## CI$_{3}$F$_{3}$Si (C2/m, No. 12)
rVV10 results
remark: without LO-TO splitting
highest zone-center phonon: 1085 cm⁻¹

## Ni$_{7}$FeB$_{4}$ (Cmm2, No. 35)
HSEsol results
remark: doubtful
volume: 8.5 Å³ per atom

## Ba$_{5}$Sb$_{2}$OSe (P4/mmm, No. 123)
DFT-PBEsol results
median energy of the optical transitions: 3.135 eV
hole mass (harmonic mean over directions): 0.205 m_e

## Ti3RuCoCu (I4/mmm), +1.5% biaxial strain in the (001) plane
DFT-r2SCAN results
magnetic moment: 0.07 μB per atom

## WAgLiO$_{4}$ (I-4, No. 82)
mBEEF results
electron effective mass: 0.75 electron masses

## Cr$_{2}$AsTe$_{6}$ (P-31m, No. 162), at the lattice parameters of Cr$_{2}$SbTe$_{6}$
SCAN+rVV10 results
magnetic moment: 0.49 μB per atom

## Cu$_{2}$Ag$_{2}$Ru$_{3}$ (I4mm, No. 107)
SevenNet-0 (machine-learned potential) results
shear modulus (Hill average): 28.69 GPa
Young's modulus (Hill average): 81.10 GPa
elastic constant C11: 207.3 GPa
elastic constant C12: 132.6 GPa
elastic constant C13: 139.6 GPa
elastic constant C33: 171.7 GPa

## La$_{2}$Te$_{2}$S (R-3m, No. 166), ε$_{biax}$ = -1.5% in the (0001) plane
r2SCAN+D4 results
hole mass (harmonic mean over directions): 0.643 m_e
energy relative to the unstrained cell: 3.380 meV/atom
mean in-plane stress, positive in tension: -1.004 GPa

## Nb$_{2}$LiNaTe$_{4}$ (P-3m1, No. 164)
DFT-r2SCAN results
lowest optical phonon at the zone centre (negative if imaginary): 33.96 cm⁻¹

## Pt$_{3}$Ta (Fm-3m, No. 225)
MS-PBEl results
density of states within about 0.2 eV of the Fermi level: 0.754 states/eV per atom
mean Fermi velocity: 4.617 10⁵ m/s

## TlAuPd$_{2}$ (P4$_{2}$/mmc, No. 131), at 6 GPa
DFT-r2SCAN results
lattice constant a: 6.652 Å
lattice constant c: 6.064 Å
density: 15.20 g/cm³
mean distance to the nearest neighbour: 2.794 Å
shortest distance from Au to its first shell of neighbours: 2.789 Å
longest distance from Au to its first shell of neighbours: 3.326 Å

## nitrogen (R-3c, No. 167)
DD-RSH-CAM results
theoretical band gap: 14.97 eV
experimental value: N2 (Pa-3): optical gap 8.5 eV (film, 6 K, VUV absorption)

## CdAs2 (I4122), +2% biaxial strain in the (110) plane, other dimensions held
DFT-PBEsol results
median energy of the optical transitions: 2.675 eV
energy relative to the unstrained cell: 6.365 meV/atom
mean in-plane stress, positive in tension: 2.135 GPa

## Pd$_{3}$Se$_{4}$ (Fd-3m, No. 227)
DFT-PBEsol results
formation energy: -0.31 eV per atom

## Al$_{3}$Pt$_{2}$ (P-3m1, No. 164), [0001]–[1-100] shear strain: +1.5%
DFT-r2SCAN results
mean distance to the nearest neighbour: 2.510 Å
shortest distance from Pt to its first shell of neighbours: 2.494 Å
longest distance from Pt to its first shell of neighbours: 2.986 Å

## Ge2SnSiO8 (Pmmm)
DFT-PBEsol results
transverse speed of sound in a polycrystal: 4.630 km/s
elastic Debye temperature: 718.0 K

## carbon dioxide (P4$_{2}$/mnm, No. 136), at 1 GPa
HSE06+D3 results
volume: 13.7 Å³ per atom
experimental value: CO2 (Pa-3) at ambient pressure: volume 14.82 Å³/atom (150 K, diffraction)

## nickel tungstate (P2/c, No. 13), ε$_{biax}$ = +2% in the (010) plane
DFT-PBEsol results
volume: 10.6 Å³ per atom
experimental value: unstrained NiWO4 (P2/c): volume 10.65 Å³/atom (diffraction)

## Cd$_{4}$Fe$_{5}$Mn (P4/mmm, No. 123), at the lattice parameters of MnFe$_{5}$Ga$_{4}$
PBEsol+DMFT results
largest lasting moment of a d shell in the paramagnet: 1.488 μB
largest instantaneous moment of a d shell: 2.323 μB

## NaLaNb2O6 (P4/mmm)
DFT-r2SCAN results
volume: 12.9 Å³ per atom

## Ag$_{3}$RhSr$_{4}$ (R-3m, No. 166)
vdW-DF-C09 results
density of states within about 0.2 eV of the Fermi level: 0.530 states/eV per atom

## InAuAgBa$_{2}$ (Imm2, No. 44), uniaxial strain ∥ [010]: +2.4%, transverse dimensions constant
DFT-r2SCAN results
theoretical band gap: 0.00 eV

## Lu$_{2}$MgSiSe$_{6}$ (R-3, No. 148)
DFT-r2SCAN results
hole mass (harmonic mean over directions): 0.264 m_e

## MnFe2Ge3 (Cmmm)
DFT-HSE06 results
remark: doubtful
bulk modulus: 86 GPa

## Fe$_{3}$MnN$_{4}$ (Pc, No. 7)
SCAN+rVV10 results
density of states within about 0.4 eV of the Fermi level: 0.614 states/eV per atom

## Li$_{5}$NiTi$_{2}$ (I4/mmm, No. 139), at the lattice parameters of Ti$_{2}$NiZn$_{5}$
DFT (LDA) results
density of states within about 0.2 eV of the Fermi level: 0.960 states/eV per atom

## AlZnHf$_{2}$ (Pmmm, No. 47)
DFT-HSE06 results
formation energy: -0.25 eV per atom

## SnHfSe$_{2}$Te$_{2}$ (P3m1, No. 156)
DFT (LDA) results
density of states within about 0.4 eV of the Fermi level: 0.291 states/eV per atom

## MoNiMn$_{2}$O$_{6}$ (R3, No. 146)
SOGGA11 results
magnetic moment: 0.79 μB per atom

## NbSeTe, two-dimensional structure, at the lattice parameters of MoSeTe
DFT-r2SCAN results
remark: doubtful
work function: 4.95 eV

## SnPtZn (F-43m, No. 216)
r2SCAN+rVV10 results
density of states within about 0.2 eV of the Fermi level: 0.357 states/eV per atom
mean Fermi velocity: 11.58 10⁵ m/s

## MgC2 (P42/mnm)
DFT-PBEsol results
onset of strong absorption (10 per μm): 4.494 eV
reflectance at 589 nm: 15.79 %
refractive index at 589 nm: 2.318
extinction coefficient at 589 nm: 0.000
refractive index at 193 nm: 1.701
extinction coefficient at 193 nm: 2.017